Calculated properties

D03 Mg3Nd / SOGGA / volume per atom: 24.9 A^3/atom [lab value: volume 25.23 Å³/atom (diffraction)]
LiTlC (space group F-43m, cubic) / r²SCAN / formation energy: 0.71 eV/atom
Ba2Ag3Ga (space group Pmm2) / HSE / minimum optical phonon frequency ω_min at the Γ point (imaginary modes negative): 59.66 1/cm
ordered Cd0.25Hg0.25Zn0.5Se (space group P-42m, tetragonal), [110]–[001] shear strain: +3% / GGA-PBEsol (remark: without LO-TO splitting) / highest Γ-point phonon frequency: 204 1/cm
SnTaNbS4O2 (space group Cm, monoclinic) / r²SCAN / mean nearest-neighbour distance of O: 2.017 angstrom / mean nearest-neighbour distance of S: 2.316 angstrom
CdIn2GeSb2As2 (space group Fmm2, orthorhombic) / LDA / polycrystalline shear wave velocity: 2.080 km s⁻¹ / Debye temperature from elastic constants: 225.4 K
Sr2SI2 (space group P-3m1, trigonal) / r²SCAN+D4 / formation energy: -2.27 eV/atom
Al4GaP3Se3 (space group Pmm2, orthorhombic) / r²SCAN / volume per atom: 22.5 A^3/atom
Sr2LuFeO6 (space group Fm-3m) / MACE-MPA-0 (machine-learned potential) (remark: not the ground state) / minimum optical phonon frequency ω_min at the Γ point (imaginary modes negative): -122.6 1/cm
MgAl2GeN4 (space group I-42m, tetragonal) / evGW@r²SCAN / calculated Eg^dir: 5.253 eV
Sn2Te2Se (space group C2/m, monoclinic) / vdW-DF2 / DOS within ~0.4 eV of EF: 0.670 states/eV per atom
Cs2BaSn2Te4 (space group C2/m) / LDA / average electron effective mass: 0.25 m₀
2H-gold / GGA-PBEsol / minimum optical phonon frequency ω_min at the Γ point (imaginary modes negative): 43.05 1/cm
Ru3Ni2Al5 (space group P4/mmm, tetragonal) / GGA-PBEsol / DOS within ~0.2 eV of EF: 0.566 states/eV per atom / shear modulus (VRH average): 102.5 GPa / VRH-averaged elastic modulus E: 262.0 GPa / c11: 287.2 GPa / c12: 157.9 GPa / c13: 138.5 GPa
Sr2Mn3As2O2 (space group I-4m2, tetragonal) / SOGGA / magnetization M: 0.46 μB/atom
CsGaTe2 (space group C2, monoclinic) / PET-OMAD-S (machine-learned potential) / formation energy: -0.67 eV/atom
Y6BiO12 (space group R-3, rhombohedral), uniaxial strain ∥ [0001]: -1.6% / r²SCAN / DOS within ~0.4 eV of EF: 0.572 states/eV per atom / E(ε) − E(0): 2.397 meV/atom / uniaxial normal stress (compression negative): -3.469 GPa
Sc2C (space group P-3m1), -0.5% biaxial strain in the (0001) plane / WC / DOS within ~0.2 eV of EF: 0.894 states/eV per atom / average vF: 2.135 10⁵ m/s / E(ε) − E(0): 0.659 meV/atom / mean in-plane stress σ∥ (positive = tensile): -1.297 GPa
SnGeSi4 (space group I-4m2), -2.25% biaxial strain in the (001) plane / r²SCAN / a-axis lattice constant: 3.905 angstrom / lattice parameter c: 17.34 angstrom / mass density: 3.815 g/cm^3 / mean distance to the closest neighbouring atom: 2.393 angstrom / shortest Sn–X distance (X in the first shell): 2.537 angstrom / distance from tin to the furthest atom in its first coordination sphere: 2.537 angstrom
hexagonal yttrium(III) oxide (space group P-3m1, trigonal) / r²SCAN / calculated band gap: 4.69 eV [lab value: Y2O3 (cubic bixbyite, Ia-3): optical gap 5.71 eV (powder, diffuse reflectance)]
ordered Rb0.5K0.5CaP (space group P4mm, tetragonal) / GGA-PBEsol / formation energy: -0.79 eV/atom
Ba2CaSe3 (space group P-3m1, trigonal) / SCAN+rVV10 / formation energy: -2.30 eV/atom
HfCo2Al (space group I4/mmm, tetragonal) / PBEsol+DMFT / largest screened d-shell local moment in the paramagnetic phase: 0.377 μB / instantaneous d-shell moment (maximum over sites): 1.423 μB / mass enhancement m*/m: 1.732
ordered Mg0.5Zn0.5S0.25Se0.75 (space group P3m1, trigonal) / r²SCAN / volume per atom: 23.6 A^3/atom
Cd4Zn3S6Se (space group R3m, rhombohedral) / GGA-PBEsol / volume per atom: 22.7 A^3/atom
Ba2CuAgGe6 (space group Amm2, orthorhombic) / PET-MAD-S 1.6 (machine-learned potential) / volume per atom: 22.1 A^3/atom
Mo2TiTe6 (space group R-3), on the lattice of Hf2TiTe6 / LDA+SOC / magnetization M: 0.00 μB/atom
KCsO (space group P4/nmm, tetragonal) / GGA-PBEsol / average electron effective mass: 0.53 m₀
Sr4SbPBr2 (space group I-4m2) / HSE / calculated band gap: 1.89 eV
Ca2HfVSb4 (space group P2/m, monoclinic), in the unit cell of Ca2HfZrSb4 / GGA-PBEsol (remark: without LO-TO splitting) / highest Γ-point phonon frequency: 194 1/cm
In2Al2NP3 (space group Amm2), -4.5% biaxial strain in the (001) plane / GFN1-xTB (tight binding) (remark: without LO-TO splitting) / highest Γ-point phonon frequency: 426 1/cm
TaZrC2 (space group Pmmn) / LDA / volume per atom: 11.5 A^3/atom